Ti3CrCo4GeSi3 in Pm, No. 6 was studied in DFT (r2SCAN), where its incompressibility equals 171 GPa.
Within hybrid DFT (HSE06), Co2O3 in Pbcn, No. 60 is found to have a computed bandgap of 3.58 eV. As measured, Co2O3 (phase not stated) has a band gap of 1.8 eV (approximate value).
Within r2SCAN+rVV10, BiPtO4 in P2, No. 3 is found to have a computed bandgap of 0.00 eV.
LuBiMn2Si2O10 in C2, No. 5 was studied in hybrid DFT (HSE06), where its mean altermagnetic spin-splitting energy calculated with the HSE06 hybrid functional equals 0.049 eV.
Within r2SCAN+U, MnFeF6 in P21/c (remark: the magnetic order is undecided) is found to have a largest site-resolved magnetic moment of 4.09 μB, a spontaneous magnetization of 0.46 T and an energetic preference for ferromagnetism over the lowest-lying alternative ordering of -52 meV per magnetic atom.
Within r2SCAN+U, RbMnO2 in I-42d, No. 122 is found to have a total magnetic moment per atom of 1.00 Bohr magnetons per atom.
MnCuGa in Imma, No. 74 was studied in DFT (r2SCAN), where its G equals 78 GPa and its Young's modulus equals 189 GPa.
Within DFT (r2SCAN), AlB in C2, No. 5 is found to have an average volume per atom of 11.0 Å^3/atom.
Within DFT (r2SCAN), BaIn2O4 in Fd-3m, No. 227 is found to have an average volume per atom of 16.1 Å^3/atom. Experiment gives BaIn2O4 (P21/c) a volume of 14.68 Å³/atom (diffraction).
Within PBEsol+DMFT at 600 K with a fixed double counting, Sr2CoPd2Si in C2/m (double counting: fixed, bands: pbesol, kelvin: 600) is found to have a share of the density of states projected onto magnetic ions at the poorer gap edge in dynamical mean-field theory (0 if there is no gap or a wide band sets it) of 0.00 %.
Within DFT (r2SCAN), Zn3O in Pc, No. 7 is found to have an E_form of -0.77 eV/atom.
CaCu2O3 in C2/c, No. 15 was studied in r2SCANh, where its largest site-resolved magnetic moment equals 0.66 μB, its spontaneous magnetization equals 0.00 T and its energetic preference for ferromagnetism over the lowest-lying alternative ordering equals -41 meV per magnetic atom. Experiment gives CaCu2O3 (Pmmn) an ordered moment of 0.2 μB (for Cu).
Within PBEsol+DMFT at 600 K with a fixed double counting, paramagnetic, Na3Co4Sn13 in Pm-3n (double counting: fixed, bands: pbesol, kelvin: 600) is found to have a computed paramagnetic-phase band gap from dynamical mean-field theory of 0.0 eV, an effective mass enhancement from dynamical mean-field theory of 1.16, a γ_DMFT per f.u. of 29.6 mJ/(mol K²), a maximum persistent local magnetic moment along one axis in the paramagnetic state (DMFT) of 0.13 μB and a largest instantaneous local magnetic moment along one axis from DMFT of 1.36 μB.
BOF in Pnma, No. 62 was studied in DFT (r2SCAN), where its total magnetic moment per atom equals 0.00 Bohr magnetons per atom.
Within DFT (r2SCAN), Zr3BN5 in P-62m, No. 189 is found to have a calculated density of 5.61 g/cc, an energy above the convex hull of competing phases of 286 meV atom⁻¹, a cohesive energy per atom of 6.67 eV/atom and a density of states at the Fermi level of 0.21 per eV per atom.
Within DFT (r2SCAN), Pd3C2 in P-1, No. 2 is found to have a calculated density of 8.70 g/cc, an energy above the convex hull of competing phases of 97 meV atom⁻¹, a cohesive energy per atom of 5.41 eV/atom and a density of states at the Fermi level of 0.83 per eV per atom.
Fe6GaGe in P4/mmm was studied in DFT (r2SCAN), where its total magnetic moment per atom equals 1.88 Bohr magnetons per atom.
Within r2SCAN+rVV10, MnCl2 in Pnnm is found to have a calculated density of 3.22 g/cc and a cohesive energy per atom of 3.69 eV/atom. In the lab, MnCl2 (R-3m) shows a cohesive energy of 3.5 eV per atom (heats of formation). In the lab, MnCl2 (scacchite, R-3m) shows a density of 2.977 g/cm³ (298 K, specific gravity).
Within DFT (r2SCAN), Re4FeAlB2 in P-6m2, No. 187 is found to have an E_form of 0.04 eV/atom.
Within r2SCAN+rVV10, NiFeAl2S5 in Cm is found to have a cohesive energy per atom of 4.53 eV/atom and a density of states at the Fermi level of 0.153 per eV per atom.
Within DFT (r2SCAN), HfWO4 in P-1, No. 2 is found to have an E_form of -2.84 eV/atom.
Within r2SCAN+rVV10, Zn2AlO2(AsO4) in Aem2, No. 39 is found to have an average volume per atom of 10.4 Å^3/atom.
Within DFT (r2SCAN), Cs4AuSn3 in I-4, No. 82 is found to have an E_form of -0.39 eV/atom.
Sc3Se5 in P-1, No. 2 was studied in r2SCAN+rVV10, where its computed min. direct gap equals 1.03 eV.